{"formula": "GaLuO3", "sg": "P6_3/mmc, hexagonal", "case": "(0001) in-plane biaxial strain of -0.5%", "xc": "PBEsol+D3(BJ)", "volume [Å³/atom]": 11.7}
{"formula": "HfTiOs2As2", "sg": "Amm2", "case": "-1% biaxial strain in the (100) plane", "xc": "LDA", "volume [Å³/atom]": 15.1}
{"formula": "CoCu2Pt3", "sg": "P3m1, trigonal", "xc": "EAM (force field)", "volume [Å³/atom]": 13.1}
{"formula": "Mo4W3", "sg": "Fmmm, orthorhombic", "case": "(001) in-plane biaxial strain of +1.6%", "xc": "PBE", "volume [Å³/atom]": 16.3}
{"formula": "vanadium(III) chloride", "sg": "R-3, rhombohedral", "case": "+1.5% biaxial strain in (0001), no Poisson relaxation", "xc": "r2SCAN", "remark": "not the ground state", "largest spin moment on one atom [μB]": 1.766}
{"formula": "B2Fe3Ni", "sg": "Fmm2, orthorhombic", "xc": "LDA", "magnetic moment [μB/atom]": 0.69}
{"formula": "wurtzite InP", "sg": "P63mc", "case": "-2% biaxial strain in the (0001) plane", "xc": "HSE03", "calculated smallest direct gap [eV]": 1.405, "observed": "InP (P63mc): band gap 1.42 eV (nanostructure, 300 K, photoluminescence)"}
{"formula": "ordered In0.4Al0.6As", "sg": "C2, monoclinic", "case": "(001) in-plane biaxial strain of +2%", "xc": "HSE06@PBE", "calculated band gap [eV]": 1.18}
{"formula": "SnSeS", "case": "sheet", "xc": "HSE06@PBE", "calculated smallest direct gap [eV]": 2.086}
{"formula": "AuSn2", "sg": "I4/mmm", "case": "-2.4% biaxial strain in the (001) plane", "xc": "PBEsol", "volume [Å³/atom]": 22.5, "observed": "unstrained AuSn2 (Pbca): volume 23.88 Å³/atom (diffraction)"}
{"formula": "MoN2Nb", "sg": "P-6m2, hexagonal", "xc": "MACE-MPA-0 (machine-learned potential)", "formation energy [eV/atom]": -0.72}
{"formula": "Pt3Co5Si8", "sg": "Cm", "xc": "PBE", "density of states within about 0.4 eV of the Fermi level [states/eV per atom]": 0.296}
{"formula": "C2SiTi", "sg": "R3m, rhombohedral", "xc": "optB88-vdW", "remark": "doubtful: it includes the strain energy of another functional's geometry", "formation energy [eV/atom]": -0.18}
{"formula": "ordered Sn0.5Si1.5GeC", "sg": "Cm, monoclinic", "case": "-1% [100] uniaxial strain", "xc": "PBE", "longest distance from Si to its first shell of neighbours [Å]": 2.080, "mean transverse strain [%]": 0.177}
{"formula": "Ga5AlAs6", "sg": "Cm", "xc": "PBEsol", "density [g/cm³]": 5.021, "mean distance to the nearest neighbour [Å]": 2.450, "lattice constant a [Å]": 14.87, "lattice constant b [Å]": 4.000, "lattice constant c [Å]": 9.544, "β of the conventional cell [°]": 105.9}
{"formula": "ordered Sn0.5Ge0.5", "sg": "P6_3mc, hexagonal", "case": "-1.2% [0001] uniaxial strain", "xc": "PBE", "density of states within about 0.2 eV of the Fermi level [states/eV per atom]": 0.034}
{"formula": "Mo3Al8", "sg": "C2/m", "case": "-1% uniaxial strain along [010]", "xc": "r2SCAN", "lattice constant a [Å]": 9.196, "lattice constant b [Å]": 3.595, "lattice constant c [Å]": 10.07, "density [g/cm³]": 5.121, "mean distance to the nearest neighbour [Å]": 2.613, "shortest distance from Mo to its first shell of neighbours [Å]": 2.536, "observed": "unstrained Mo3Al8 (monoclinic, C2/m): density 5.049 g/cm³ (phase stable above 1403 K, X-ray)"}
{"formula": "Al2MnRu", "sg": "P4/mmm, tetragonal", "xc": "SevenNet-0 (machine-learned potential)", "remark": "without LO-TO splitting", "highest zone-center phonon [cm-1]": 267}
{"formula": "Cs4S4Se", "sg": "P-43m, cubic", "xc": "AM05", "calculated smallest direct gap [eV]": 1.605}
{"formula": "La2Au4HgGe", "sg": "R-3m", "xc": "PBEsol", "density of states within about 0.2 eV of the Fermi level [states/eV per atom]": 0.443}
{"formula": "rock-salt niobium monocarbide", "sg": "Fm-3m, cubic", "xc": "PBEsol", "density of states within about 0.2 eV of the Fermi level [states/eV per atom]": 0.369, "mean Fermi velocity [10⁵ m/s]": 8.072}
{"formula": "AlGa2Sb3", "sg": "P3m1, trigonal", "xc": "PBEsol", "remark": "doubtful: the gap is so narrow that the bands may be inverted", "hole mass (harmonic mean over directions) [m_e]": 0.049}
{"formula": "ordered Hf0.25Zr0.75S2", "sg": "P-42m, tetragonal", "xc": "PBE", "remark": "doubtful", "hole mass (harmonic mean over directions) [m_e]": 0.756}
{"formula": "ordered NaTa0.5Nb0.5O3", "sg": "R-3, rhombohedral", "case": "-2% [0001] uniaxial strain", "xc": "LDA", "remark": "doubtful", "hole mass (harmonic mean over directions) [m_e]": 3.903}
{"formula": "Fe6Ge3LuSi3", "sg": "P-6m2, hexagonal", "case": "+1.6% [0001] uniaxial strain", "xc": "PBE", "density of states within about 0.4 eV of the Fermi level [states/eV per atom]": 0.786, "spin polarisation near the Fermi level [%]": -41.92, "largest spin moment on one atom [μB]": 1.348}
{"formula": "hcp silicon", "xc": "LDA", "density of states within about 0.4 eV of the Fermi level [states/eV per atom]": 0.400, "energy relative to the Pm-3m structure [meV/atom]": 149.7}
{"formula": "Ag2CrF6Tl", "sg": "P4/mnc, tetragonal", "xc": "PBE+U", "largest spin moment on one atom [μB]": 2.920}
{"formula": "ordered Ge0.2Si0.8", "sg": "R-3m, rhombohedral", "xc": "rSCAN", "calculated smallest direct gap [eV]": 1.497}
{"formula": "SnPbSTe", "sg": "R3m", "xc": "LAK", "remark": "doubtful: it includes the strain energy of another functional's geometry", "formation energy [eV/atom]": -0.38}
{"formula": "ordered Cd0.5Zn0.5Se", "sg": "P3m1, trigonal", "case": "(0001) in-plane biaxial strain of +1%", "xc": "PBEsol", "remark": "without LO-TO splitting", "highest zone-center phonon [cm-1]": 209}
{"formula": "CdMn2Te3", "sg": "P3m1, trigonal", "case": "+1% [0001] uniaxial strain", "xc": "PBE", "mean transverse strain [%]": -0.342}
{"formula": "Al3LiNi12", "sg": "P4/mmm, tetragonal", "xc": "PBEsol", "density of states within about 0.4 eV of the Fermi level [states/eV per atom]": 0.973, "spin polarisation near the Fermi level [%]": -35.14, "largest spin moment on one atom [μB]": 0.526}